Calculated properties

Compound	Space group	System	Method	Remark	Result	lab value
RuFe	No. 221	-	SevenNet-0 (machine-learned potential)	-	volume per atom 13.1 Å³/atom	-
K₃NbO₈	No. 121	-	DFT-r2SCAN	doubtful	mh* (harmonic average over directions) 3.868 mₑ	-
Ti₄Si₃Ge	No. 10	-	DFT-PBE	-	a-axis lattice constant 4.362 Å; unit-cell edge length b 3.653 Å; c 7.591 Å; volumetric mass density 4.796 g cm⁻³; average distance from each atom to its closest neighbor 2.620 Å; lattice angle β of the conventional cell 94.42 °	-
Co₂NiCu₂	No. 160	-	LAK	-	N(E) within ~0.2 eV of EF 0.597 states/eV per atom; spin polarisation of the electronic states near the Fermi level -56.45 %; highest spin magnetic moment among all atomic sites 1.926 μB	-
half-Heusler NiMnSb	F-43m	at 15 GPa	DFT-r2SCAN	-	N(E) within ~0.2 eV of EF 0.195 states/eV per atom; average band velocity magnitude at EF 9.896 10⁵ m/s; spin polarisation of the electronic states near the Fermi level 98.71 %; highest spin magnetic moment among all atomic sites 3.750 μB	NiMnSb (half-Heusler, F-43m) at ambient pressure: ordered moment 3.85 μB (for Mn, spin moment only, XMCD sum rules)
Os₄GeSi₃	No. 146	-	DFT (LDA)	-	mh* (harmonic average over directions) 1.117 mₑ	-
Sn₃Se₂Te	No. 164	-	DFT-HSE06	doubtful: the step to a band edge, which was taken from another method's bands, may not hold here	computed energy gap 0.00 eV	-
CdSnSe₂	No. 99	-	r2SCAN+rVV10	-	volume per atom 27.2 Å³/atom	-
beta-BeO	-	under biaxial strain of +2% in the (001) plane	PET-OMat-S (machine-learned potential)	-	volume per atom 7.6 Å³/atom	unstrained BeO (P42/mnm): volume 6.97 Å³/atom (diffraction)
KLi3GeO4	P-1	-	PBE0@PBE	-	computed direct gap Eg,dir 6.198 eV	-
KInS₂	No. 166	under biaxial strain of -0.75% in the (0001) plane	DFT-PBE	-	effective mass of electrons 0.22 mₑ	-
ZnSn2GeO4	Cm	+2.4% biaxial strain in the (100) plane	MACE-MPA-0 (machine-learned potential)	-	volume per atom 17.7 Å³/atom	-
Hf₂SSeTe₂	No. 12	-	SevenNet-0 (machine-learned potential)	-	softest optical mode frequency at q = 0 (negative if unstable) 39.42 cm-1	-
cubic CsSnI3	Pm-3m	-	DFT-PBE	-	Voigt-Reuss-Hill Poisson ratio ν_VRH 0.297; longitudinal wave velocity of the polycrystalline aggregate 2.444 km s⁻¹; transverse sound velocity vt of the polycrystalline aggregate 1.314 km s⁻¹; elastic-constant Debye temperature TD 118.4 K	-
IrPt3Si4	Pm	-	PET-MAD-S 1.6 (machine-learned potential)	-	formation energy from the elements -0.73 eV/atom	-
WMo₃Te₈	No. 44	under biaxial strain of +2% in the (010) plane	r2SCAN+rVV10	-	mh* (harmonic average over directions) 1.148 mₑ	-
NaCl-type AgI	-	-	MS2	-	formation energy from the elements -0.20 eV/atom	AgI (hexagonal, P63mc): formation enthalpy -62 kJ/mol (298 K)
LuRu₃C	No. 221	-	DFT (LDA)	-	N(E) within ~0.2 eV of EF 0.701 states/eV per atom	-
K₂La₂SiC₃O₁₂	No. 6	under biaxial strain of +2.25% in the (001) plane	DFT-PBEsol	-	distance from C to its farthest first-shell neighbor 1.310 Å; out-of-plane strain ε⊥ for the (001) orientation -3.234 %	-
V2S3Se	-	sheet	AM05	-	net magnetization 0.22 μB per atom	-
Hf₂NbC₂N	No. 107	-	DFT-PBE	-	volume per atom 11.8 Å³/atom	-
WMoSe₄	No. 187	under biaxial strain of -1.2% in the (0001) plane	GFN1-xTB (tight binding)	-	mh* (harmonic average over directions) 0.750 mₑ; E_strain 3.131 meV per atom; avg. in-plane stress (+ = tension) -2.187 GPa	-
WMoSSe₃	No. 156	under biaxial strain of -1.5% in the (0001) plane	DFT (LDA)	-	computed energy gap 0.41 eV	-
IrPtSi₂	No. 11	under biaxial strain of +1% in the (010) plane	DFT-PBEsol	-	distance from Pt to its farthest first-shell neighbor 3.018 Å; out-of-plane strain ε⊥ for the (010) orientation -0.940 %	-